Crystal & Space group & Case & Method & Result & experiment \\
\hline
tetragonal CaAgOF & P4/nmm, #129 & - & PBE & mean atomic volume 14.5 Å³ per atom & - \\
orthorhombic FeCo₂Ni₄Au & Pmm2, #25 & (100) plane strained biaxially by +2%, remaining dimensions unchanged & EAM (force field) & strain energy 9.026 meV per atom; mean biaxial stress (tension positive) 5.777 GPa & - \\
tetragonal ordered AlAs₀.₅Sb₀.₅ & P4̄m2, #115 & - & PBE+D3(BJ) & electron effective mass 0.14 m0 & - \\
orthorhombic AuGaPAs & Pmm2, #25 & - & PET-OMat-S (machine-learned potential) & mean atomic volume 22.6 Å³ per atom & - \\
Mg2GeSiN4 & Pc & at 5 GPa & PBEsol & static ε_r 8.7 & - \\
monoclinic ordered Hf₀.₅Zr₀.₅SSe & Cm, #8 & uniaxial [001] strain of +2.25% & GW (G0W0@PBE) & computed band gap 1.21 eV & - \\
tetragonal ordered PbHf₀.₅Ti₀.₅O₃ & P4mm, #99 & - & PBEsol & bulk modulus B_0 130 GPa & - \\
rhombohedral ordered In₀.₂Al₀.₈P₀.₄As₀.₆ & R3m, #160 & uniaxial [0001] strain of -1% & PBEsol & electron effective mass 0.33 m0 & - \\
monoclinic ZrPt₂SnS₈ & P2, #3 & - & rev-vdW-DF2 & computed minimum direct band gap 1.273 eV & - \\
CuBiOTe & P4/nmm & +2% biaxial strain in the (100) plane & r2SCAN & computed band gap 0.00 eV & unstrained CuBiOTe (P4/nmm): band gap = 0.4 eV (approximate value) \\
monoclinic In₂Ga₃AlN₆ & Pm, #6 & - & PBE & lattice parameter a 5.735 Å; b 3.312 Å; cell parameter along the c axis 8.191 Å; crystal density 5.870 g/cm3; average nearest-neighbour interatomic distance 1.978 Å; β (conventional cell) 90.03 deg & - \\
NbCoSn & F-43m & -1.5% biaxial strain in the (001) plane & GW (G0W0@PBE) & computed minimum direct band gap 1.651 eV & - \\
monoclinic Ca₄PNbS₈ & C2/m, #12 & - & PBE & formation energy per atom -1.26 eV atom⁻¹ & - \\
anatase TiO₂ & - & keeping the IrO₂ lattice & r2SCAN+rVV10 & computed minimum direct band gap 2.627 eV & unstrained TiO2 (anatase, I41/amd): smallest direct gap = 3.98 eV (experiment quoted from earlier work) \\
cubic MgLa₃ & Pm3̄m, #221 & - & PBEsol & mean atomic volume 31.7 Å³ per atom & - \\
orthorhombic NaAgH₂O₂ & P2₁2₁2, #18 & uniaxial [100] strain of +3% & PBEsol & longest center-to-vertex distance in the Na coordination polyhedron 2.330 Å; mean ε_trans -0.955 % & - \\